First-principles data

CuMgSn (F-43m) | r2SCAN | bulk modulus K 73 GPa
potassium hexachlorotellurate (K2TeCl6) (P2_1/c) | HSEsol | calculated min. direct gap 3.761 eV
A15 triniobium aluminide (Pm-3n) | PBEsol | atomic volume 17 Å³/atom
K2TiMoS6 (P4/mmm), at 6 GPa | PBE | average DOS within approximately ±0.2 eV of the Fermi level 0.498 states/eV per atom
ordered Hf0.5Ti0.5Ge0.5Si1.5 (C2), [001]–[010] shear strain: +4.5% | rev-vdW-DF2 | average DOS within approximately ±0.2 eV of the Fermi level 0.343 states/eV per atom | strain energy per atom 7.164 meV atom⁻¹ | shear stress 3.266 GPa
germanium dioxide (GeO2) (Pccn), under biaxial strain of +3% in the (001) plane | PET-OMAD-S+D3(BJ) (machine-learned potential) | atomic volume 16 Å³/atom; vs experiment: unstrained GeO2 (P42/mnm): volume 9.26 Å³/atom (diffraction)
delafossite AgInO2 (R-3m), +1% biaxial strain in the (0001) plane | PBEsol | atomic volume 15 Å³/atom; vs experiment: unstrained AgInO2 (R-3m): volume 14.63 Å³/atom (diffraction)
lithium gallate (LiGaO2) (P4mm) | HSE06 | calculated min. direct gap 2.054 eV; vs experiment: LiGaO2 (Pna21): band gap 5.6 eV (powder, optical band gap)